DFT results

AlPd2Nb (P4/mmm); rSCAN; volume per atom: 15 Å^3/atom
Ti3NO2 (P-3m1); MACE-MPA-0 (machine-learned potential); volume per atom: 10 Å^3/atom
V2Ca3O7 (I4/mmm); DFT (r2SCAN); volume per atom: 11 Å^3/atom
Au5AlP (P4/mmm); DFT (PBEsol); volume per atom: 17 Å^3/atom
InTl5Au6Ba2 (Pm); DFT (PBEsol); volume per atom: 25 Å^3/atom
Ti3Co2O8 (C2/m); DFT (PBEsol); volume per atom: 10 Å^3/atom
Ge4SiC3 (Pmm2), 8 GPa; GFN1-xTB (tight binding); volume per atom: 17 Å^3/atom
WCoSr2O6 (Fm-3m), (001) plane strained biaxially by +0.8%; DFT (PBEsol); volume per atom: 12 Å^3/atom; vs lab value: unstrained WCoSr2O6 (P21/c): volume 12.39 Å³/atom (diffraction)
GeSe2 (P21/c); HSE06+D3; volume per atom: 30 Å^3/atom
Pt4IrCo (Cmmm); MACE-MPA-0 (machine-learned potential); volume per atom: 15 Å^3/atom
SnGe8Si3 (P3m1); DFT (PBEsol); volume per atom: 23 Å^3/atom
B4NP2As (P3m1), at 7.5 GPa; optB88-vdW; volume per atom: 11 Å^3/atom
Ti3WTaC5 (R3m); PET-MAD-S 1.6 (machine-learned potential); volume per atom: 10 Å^3/atom
AlCuNiIr (Pmmm); DFT (LDA); volume per atom: 12 Å^3/atom
K3AlF6 (R-3); PBEsol+D3(BJ); volume per atom: 15 Å^3/atom
Ga3PAs2 (I-4m2); DFT (r2SCAN); volume per atom: 22 Å^3/atom
V11Mo (Immm); HSE12s (remark: doubtful: it relaxed to a cell whose proportions differ from the given one's by over 8%); volume per atom: 13 Å^3/atom
Ga2Mg3O6 (R3m); DFT (PBEsol); volume per atom: 11 Å^3/atom
Rb3SbF6 (R3); DFT (PBEsol); volume per atom: 21 Å^3/atom
Na2ZnSnSSe3 (Cm); DFT (LDA); volume per atom: 24 Å^3/atom
Cs2UO4 (I4/mmm); PET-OMat-S+D3(BJ) (machine-learned potential); volume per atom: 21 Å^3/atom
Pd2RhY2LaSi3 (Amm2); DFT (LDA); volume per atom: 18 Å^3/atom
CuCAsS (R3m); MS2; volume per atom: 21 Å^3/atom
ordered Mg0.25Hg0.75S (R3m), (11-20) plane strained biaxially by +3%; GAM; volume per atom: 28 Å^3/atom